crystal  space group  system  functional  remark  calculated smallest direct gap [eV]  lab value
Ga2PAs  -  (110) film, about 10 Å thick, with N for the outermost As  DFT (PBEsol)  doubtful: the cells may differ in a second way, such as a distortion that only some of them made, so their differences needn't come from the stated change  0.177  -
Cd3Zn2SeTe4  R3m  (11-20) surface, 6.6 Å film  hybrid DFT (HSE06)  -  2.319  -
tetragonal ordered InP$_{0.4}$As$_{0.6}$  I$\bar{4}$m2, no. 119  (100) surface plane, 8.5 Å thick film  HISS  -  1.892  InP0.4As0.6 (alloy, F-43m): band gap = 0.79 eV (film, 77 K, photoluminescence)
Cd3STe2  P3m1  (11-20) surface, 4.4 Å film  hybrid DFT (HSE06)  -  2.854  -
rhombohedral CdPb$_{3}$S$_{2}$Se$_{2}$  R$\bar{3}$m, no. 166  (11$\bar{2}$0) surface plane, 10.4 Å thick film  SCAN+rVV10  -  0.871  -
tetragonal NaLiTe (sodium lithium telluride)  P4/nmm, no. 129  (100) surface plane, 13.4 Å thick film  WC  -  2.028  -
rhombohedral CaHSbZn  R3m, no. 160  (11$\bar{2}$0) surface plane, 6.4 Å thick film  hybrid DFT (HSE06)  -  1.818  -
HfO2  P42/nmc  -  HISS+SOC  -  7.235  HfO2 (phase not stated): smallest direct gap = 5.9 eV
orthorhombic Ag$_{2}$GeK$_{2}$S$_{4}$  Fddd, no. 70  (001) surface plane, 5.2 Å thick film  hybrid DFT (HSE06)  -  3.597  -
Cd$_{2}$ZnSe$_{3}$ (cadmium zinc selenide)  -  slab cut parallel to the (110) plane, ~8 Å thick ({21-30} of the parent hexagonal lattice), outermost Se replaced by S  DFT (PBEsol)  -  1.710  -
orthorhombic ordered AlP$_{0.4}$Sb$_{0.6}$  Imm2, no. 44  -  hybrid DFT (HSE06)  -  1.025  -
rhombohedral KIrS$_{2}$ (potassium iridium sulfide)  R3m, no. 160  (11$\bar{2}$0) surface plane, 16.6 Å thick film  hybrid DFT (HSE06)  -  1.451  -
monoclinic BiIn$_{3}$S$_{6}$ (bismuth indium sulfide)  P2$_{1}$/m, no. 11  (010) surface plane, 7.7 Å thick film  HISS+SOC  -  2.568  -
BaTiO3  C2/m  -  hybrid DFT (HSE06)  -  5.495  BaTiO3 (tetragonal, P4mm): smallest direct gap = 3.05 eV (single crystal, 298 K, from k^2 extrapolation, optical absorption edge)
orthorhombic La$_{2}$WN$_{4}$ (lanthanum tungsten nitride)  Fddd, no. 70  (001) surface plane, 6.6 Å thick film  DFT (PBEsol)  -  1.336  -
MgPbSnSe3  P3m1  (11-20) surface, 6.2 Å film  hybrid DFT (HSE06)  -  1.054  -
LaSeO3F  P-1  (010) surface, 13.4 Å film  DFT-LDA  -  4.192  -
triclinic Cl$_{2}$PtTe  P$\bar{1}$, no. 2  two-dimensional structure, 2-layer-thick film  hybrid DFT (HSE06)  -  2.142  -
monoclinic Ag$_{2}$BaSe$_{2}$SiTe$_{2}$  C2, no. 5  (100) surface plane, 7.3 Å thick film  DFT (PBEsol)  -  1.484  -
monoclinic As$_{4}$Ba$_{3}$Si$_{2}$  C2/c, no. 15  (001) surface plane, 9.7 Å thick film  hybrid DFT (HSE06)  -  1.490  -
CuAlTe2  Pm  sheet, 3 layers  HISS  -  2.053  bulk CuAlTe2 (I-42d): band gap = 2.06 eV (approximate)
rhombohedral K$_{4}$BeP$_{2}$ (potassium beryllium phosphide)  R$\bar{3}$m, no. 166  -  hybrid DFT (HSE06)  -  1.845  -
SiAsS  P-1  sheet, 2 layers  revTPSS  -  2.111  -
monoclinic As$_{2}$O$_{3}$  P2$_{1}$, no. 4  two-dimensional structure, 1-layer  HSE06+D3  -  5.226  bulk As2O3 (monoclinic, P21/c): band gap = 4.0 eV